| Formula | Space group | System | expt. | Method | Remark | Result |
|---|---|---|---|---|---|---|
| Zn₄InGaO₇ | P6₃/mmc, no. 194 | +2.4% isotropic strain within the (0001) plane | unstrained Zn4InGaO7 ((1,4)-type, P63/mmc): a = 3.284, c = 32.89 Å | DFT-PBE | - | lattice constant a 3.410 Å; lattice constant c 32.69 Å; density 5.630 g/cm³; mean distance to the nearest neighbour 2.004 Å; shortest distance from Zn to its first shell of neighbours 1.986 Å; longest distance from Zn to its first shell of neighbours 2.054 Å |
| W₂MoO₉ | Cmmm, no. 65 | -4.5% (010) biaxial strain, out-of-plane dimension fixed | - | DFT-PBEsol | doubtful | mean electron mass 0.22 m_e |
| WCrO₆ | - | free-standing 2D crystal | - | DFT-PBE | - | theoretical band gap 0.98 eV |
| Zr₄Co₇Ge₆ | Im-3m, no. 229 | uniaxially strained by +3% along [001], zero transverse strain | - | DFT-PBE | - | mean distance to the nearest neighbour 2.528 Å; shortest distance from Ge to its first shell of neighbours 2.432 Å; longest distance from Ge to its first shell of neighbours 2.892 Å |
| TiTa | Cmmm, no. 65 | +0.5% isotropic strain within the (010) plane | - | DFT (LDA) | - | density of states at the Fermi level 1.862 states/eV per atom; mean Fermi velocity 3.440 10⁵ m/s |
| ZnGeCSe | I2₁2₁2₁, no. 24 | under 20 GPa pressure | - | DFT-PBEsol | - | theoretical band gap 0.00 eV |
| SnSi₃C₄ | Amm2, no. 38 | uniaxially strained by +4.5% along [001], zero transverse strain | - | GFN1-xTB (tight binding) | - | energy relative to the unstrained cell 20.88 meV/atom; uniaxial stress, positive in tension 12.45 GPa |
| RhCd₂ | P4/mmm, no. 123 | -0.8% isotropic strain within the (001) plane | - | WC | - | density of states within about 0.2 eV of the Fermi level 0.338 states/eV per atom; mean Fermi velocity 7.776 10⁵ m/s; energy relative to the unstrained cell 1.133 meV/atom; mean in-plane stress, positive in tension -1.123 GPa |
| zinc-blende SiSn | - | - | - | DFT (r2SCAN) | - | density 4.474 g/cm³; mean distance to the nearest neighbour 2.606 Å; lattice constant a 6.018 Å; shortest distance from Sn to another atom 2.606 Å |
| wurtzite magnesium telluride | - | +2% (0001) biaxial strain, out-of-plane dimension fixed | - | DFT-PBE | - | energy relative to the unstrained cell 6.419 meV/atom; mean in-plane stress, positive in tension 1.458 GPa |
| sodium orthostannate | P-1, no. 2 | uniaxially strained by -4.5% along [001], zero transverse strain | - | PET-MAD-S 1.6 (machine-learned potential) | - | energy relative to the unstrained cell 7.726 meV/atom; uniaxial stress, positive in tension -3.813 GPa |
| niobium dioxide | I4₁/amd, no. 141 | -1% isotropic strain within the (110) plane | unstrained NbO2 (I41/a): volume 11.72 Å³/atom (diffraction) | DFT (LDA) | - | volume 11.3 Å³/atom |